Simulation summary

c-BAs by AFQMC -> bulk modulus B<sub>0</sub> 142 GPa [measured: bulk modulus 148 GPa (cubic)]
orthorhombic MgIn<sub>2</sub>O<sub>4</sub> (space group Cmcm, orthorhombic) by HSE06+BSE -> RI at 589 nm (incl. excitons) 2.181
YIrGa5 (space group P4/mmm) by vdW-DF-C09 -> average DOS within approximately ±0.2 eV of the Fermi level 0.281 states/eV per atom
cubic NbCo<sub>2</sub>Cu (space group Fm-3m, cubic), -1.5% equibiaxial strain in (001) by PBEsol -> min. optical phonon freq. at Γ (imag. as negative) 203.4 cm-1
monoclinic PoCl (space group C2/m, monoclinic), +0.75% equibiaxial strain in (001) by HSE06+D3(BJ) -> volume 29.5 Å^3/atom
GaAsO4 (space group I-4), on the lattice of GaVO4 by PBEsol (remark: doubtful) -> average As-site bond length (4 nearest neighbors) 1.712 Å
CsIO3 (space group Pmn21) by MACE-MPA-0 (machine-learned potential) -> volume 22.1 Å^3/atom [measured: CsIO3 (R3m): volume 20.37 Å³/atom (296 K, diffraction)]
Bi1 Ir1 Ti6 (space group Pm-3, cubic) by LDA -> average DOS within approximately ±0.2 eV of the Fermi level 1.148 states/eV per atom
cubic ScZrGa<sub>4</sub> (space group F-43m, cubic) by r2SCAN -> average DOS within approximately ±0.2 eV of the Fermi level 0.398 states/eV per atom, polarization-averaged intraband plasma energy 2.492 eV, orientation-averaged ρλ product 27.02 10⁻¹⁶ Ω m²
tetragonal Ti<sub>2</sub>ZrVGe<sub>2</sub> (space group P-4m2, tetragonal), -1.5% equibiaxial strain in (001) by PET-OMat-S (machine-learned potential) -> min. optical phonon freq. at Γ (imag. as negative) 108.5 cm-1
LiNbF6 (space group Fm-3m) by SevenNet-l3i5+D3(BJ) (machine-learned potential) -> bulk modulus B<sub>0</sub> 33 GPa
Al4AsSb3 (space group P3m1), +1.5% uniaxial strain along [0001] by PBEsol -> volume 27.9 Å^3/atom